{"compound": "SrZrO3", "space_group": "R-3", "method": "AFQMC on cohesion (with the RPA's size correction)", "AFQMC cohesive energy [eV per atom]": 6.77, "correlation share of E_coh [%]": 32}
{"compound": "K₂O", "space_group": "P6₃/mmc", "method": "r2SCAN", "atomic volume [Å^3/atom]": 19.3, "experiment": "K2O (Fm-3m): volume 22.22 Å³/atom (diffraction)"}
{"compound": "CuPI₅", "space_group": "Pnnm", "method": "r2SCAN+rVV10", "density [g/cm3]": 4.63, "E_hull (compound itself excluded from the hull) [meV/atom]": 12, "cohesive energy per atom [eV per atom]": 2.24}
{"compound": "Mn5Al2Si3", "space_group": "Cmmm", "method": "r2SCAN", "density [g/cm3]": 5.43, "E_hull (compound itself excluded from the hull) [meV/atom]": 62, "cohesive energy per atom [eV per atom]": 4.02, "electronic DOS g(EF) [per eV per atom]": 0.53}
{"compound": "CsFeMoO₅", "space_group": "P3₁", "method": "r2SCAN", "shear modulus of elasticity [GPa]": 5, "Young modulus [GPa]": 14}
{"compound": "NiCo3Te8", "space_group": "P-3m1", "method": "r2SCAN", "density [g/cm3]": 7.41, "E_hull (compound itself excluded from the hull) [meV/atom]": 5, "cohesive energy per atom [eV per atom]": 3.26, "electronic DOS g(EF) [per eV per atom]": 0.39}
{"compound": "Mo₅Si₆O₂₇", "space_group": "P-1", "method": "r2SCAN+rVV10", "magnetic moment per atom [Bohr magnetons per atom]": 0.00}
{"compound": "cubic TlMnCl₃", "method": "r2SCAN+U+rVV10", "density [g/cm3]": 4.89, "E_hull (compound itself excluded from the hull) [meV/atom]": 16, "experiment": "TlMnCl3 (phase not stated): density 4.74 g/cm³ (297 K, immersion in n-dodecane)"}
{"compound": "PbAu2O3(O2)", "space_group": "P-1", "method": "r2SCAN+rVV10", "density [g/cm3]": 10.10, "E_hull (compound itself excluded from the hull) [meV/atom]": 138, "cohesive energy per atom [eV per atom]": 3.54}
{"compound": "BeInAl₂SiN₅", "space_group": "P1", "method": "HSE06", "calculated energy band gap [eV]": 4.56}
{"compound": "Ti2TcO6", "space_group": "Imm2", "method": "r2SCAN", "density [g/cm3]": 4.56, "E_hull (compound itself excluded from the hull) [meV/atom]": 61, "cohesive energy per atom [eV per atom]": 6.34}
{"compound": "LaRhB", "space_group": "Cmmm", "method": "r2SCAN", "density [g/cm3]": 7.87, "E_hull (compound itself excluded from the hull) [meV/atom]": 43, "cohesive energy per atom [eV per atom]": 5.89, "electronic DOS g(EF) [per eV per atom]": 0.24}